Simulation summary

Compound, Space group, Case, experiment, Functional, Remark, Result
Nb4N5, I4/m, -, -, DFT (PBE), -, DOS near E_F (about ±0.2 eV) 0.214 states/eV per atom
NbSbBr, P3m1, -, -, rev-vdW-DF2, -, DOS near E_F (about ±0.2 eV) 0.790 states/eV per atom; avg. Fermi velocity v_F 3.289 10⁵ m/s
TaZr3Si2Ge2, Pm, -, -, LAK, -, DOS near E_F (about ±0.2 eV) 0.407 states/eV per atom
VWN2Se2, P4/mmm, -, -, DFT (PBEsol), -, DOS near E_F (about ±0.2 eV) 0.677 states/eV per atom; degree of spin polarisation around E_F 29.03 %; largest on-site spin moment 1.129 μ_B
Bi4P3Cl3, C2/m, biaxially strained by -1.5% in the (001) plane, -, PBE+D3(BJ), -, DOS near E_F (about ±0.2 eV) 0.311 states/eV per atom; strain energy 2.192 meV atom⁻¹; mean in-plane normal stress in the tension-positive convention -0.849 GPa
TiCo2Al, P4/mmm, -1.5% uniaxial strain along [001], unstrained TiCo2Al (Fm-3m): ordered moment 0.35 μB (for Co), RPBE, -, DOS near E_F (about ±0.2 eV) 0.412 states/eV per atom; avg. Fermi velocity v_F 3.369 10⁵ m/s; degree of spin polarisation around E_F 64.38 %; largest on-site spin moment 0.596 μ_B
perovskite-type GdRh3B, -, -, -, r2SCAN meta-GGA, -, DOS near E_F (about ±0.2 eV) 0.464 states/eV per atom; degree of spin polarisation around E_F 17.83 %; largest on-site spin moment 6.838 μ_B
NbZr2O6, P-3m1, biaxially strained by +1.2% in the (0001) plane, -, r2SCAN meta-GGA, "doubtful: the average over energy may be far from the value at the Fermi level itself, and can even change the other way", DOS near E_F (about ±0.2 eV) 0.709 states/eV per atom
HfNbO4, P-4m2, -, -, AM05, -, DOS near E_F (about ±0.2 eV) 0.650 states/eV per atom
Co2CuAl2, I4/mmm, -, -, DFT (PBEsol), doubtful, DOS near E_F (about ±0.2 eV) 0.776 states/eV per atom
Pt3TeSe5, P3m1, +0.8% biaxial strain in the (0001) plane, -, DFT-LDA, doubtful, DOS near E_F (about ±0.2 eV) 0.356 states/eV per atom
LuHf2Zr, Pmm2, -, -, WC, -, DOS near E_F (about ±0.2 eV) 0.770 states/eV per atom; avg. Fermi velocity v_F 2.897 10⁵ m/s
Cu2CoMnO4, I-4m2, biaxially strained by +1% in the (001) plane, -, DFT (PBE), doubtful, DOS near E_F (about ±0.2 eV) 0.417 states/eV per atom; degree of spin polarisation around E_F 37.79 %
PdNiSi2, Pmc2_1, -2.4% uniaxial strain parallel to [100], -, DFT (PBE), -, DOS near E_F (about ±0.2 eV) 0.287 states/eV per atom
Co2Pd, P-3m1, biaxially strained by +1.5% in the (0001) plane, -, SCAN, -, DOS near E_F (about ±0.2 eV) 0.759 states/eV per atom; avg. Fermi velocity v_F 4.043 10⁵ m/s; degree of spin polarisation around E_F -64.88 %; largest on-site spin moment 1.944 μ_B
ScTaPd6, P4/mmm, +3% uniaxial strain parallel to [001], -, DFT (PBEsol), doubtful, DOS near E_F (about ±0.2 eV) 0.224 states/eV per atom
MgAg2SiO4, P-3m1, -, -, DFT (PBE), -, DOS near E_F (about ±0.2 eV) 0.421 states/eV per atom
gamma-TiCu, P4/nmm, -, -, r2SCAN meta-GGA, -, DOS near E_F (about ±0.2 eV) 0.558 states/eV per atom; avg. Fermi velocity v_F 4.041 10⁵ m/s
ordered Ta0.5Nb0.5Co3, P-6m2, -, -, DFT (PBE), -, DOS near E_F (about ±0.2 eV) 0.989 states/eV per atom
Au3Cu3Sn2, Amm2, +4.5% uniaxial strain parallel to [100], -, DFT-LDA, -, DOS near E_F (about ±0.2 eV) 0.271 states/eV per atom
Re2FeB2, P4/mbm, -, -, r²SCAN+rVV10, -, DOS near E_F (about ±0.2 eV) 0.632 states/eV per atom
TiW, Cmmm, -1% biaxial strain in the (001) plane, -, DFT (PBEsol), -, DOS near E_F (about ±0.2 eV) 1.371 states/eV per atom; avg. Fermi velocity v_F 4.170 10⁵ m/s; mean in-plane normal stress in the tension-positive convention -3.100 GPa
BaNi2As2, C2/m, "biaxially strained by +1.6% in the (001) plane, cell otherwise fixed", -, WC, -, DOS near E_F (about ±0.2 eV) 0.692 states/eV per atom
LuCoGa5, P4/mmm, -2% uniaxial strain parallel to [001], -, DFT (PBE), -, DOS near E_F (about ±0.2 eV) 0.308 states/eV per atom; strain energy 3.026 meV atom⁻¹; uniaxial normal stress (compression negative) -2.800 GPa
TaInO2, P-6m2, -, -, PW91, -, DOS near E_F (about ±0.2 eV) 0.345 states/eV per atom; Voigt–Reuss–Hill shear modulus 54.46 GPa; Hill-averaged Young's modulus 139.1 GPa; elastic constant C11 277.1 GPa; elastic constant C12 115.6 GPa; elastic constant C13 -4.40 GPa
PdTaNbS6, -, "sheet, +4% biaxial strain in its plane", -, PW91, -, DOS near E_F (about ±0.2 eV) 0.081 states/eV per atom; strain energy 34.22 meV atom⁻¹; avg. in-plane σ_2D (tension > 0) 3.881 N/m
ordered Hf0.5Ti0.5N, P4/mmm, -, -, DFT-LDA, -, DOS near E_F (about ±0.2 eV) 0.382 states/eV per atom; avg. Fermi velocity v_F 7.830 10⁵ m/s
D023 TiAl3, I4/mmm, -, "TiAl3 (D0_22, I4/mmm): melting point 1400 °C, or 1673 K (incongruent, peritectic to liquid + TiAl)", r2SCAN meta-GGA, -, DOS near E_F (about ±0.2 eV) 0.319 states/eV per atom; T_m 1833 K
simple cubic Si, -, biaxially strained by -1% in the (111) plane, -, DFT (PBEsol), -, DOS near E_F (about ±0.2 eV) 0.415 states/eV per atom; avg. Fermi velocity v_F 13.04 10⁵ m/s; strain energy 1.371 meV atom⁻¹; mean in-plane normal stress in the tension-positive convention -1.094 GPa
Ti3Co3Ge2Si, P-6, "+3.6% uniaxial strain along [1-100], other dimensions held", -, DFT (PBEsol), -, DOS near E_F (about ±0.2 eV) 0.840 states/eV per atom; strain energy 15.03 meV atom⁻¹; uniaxial normal stress (compression negative) 9.710 GPa
Ge2SiC, P-4m2, -, -, revPBE+D3(BJ), -, DOS near E_F (about ±0.2 eV) 0.044 states/eV per atom
PtCuAl, F-43m, -, -, rSCAN, -, DOS near E_F (about ±0.2 eV) 0.381 states/eV per atom; avg. Fermi velocity v_F 9.646 10⁵ m/s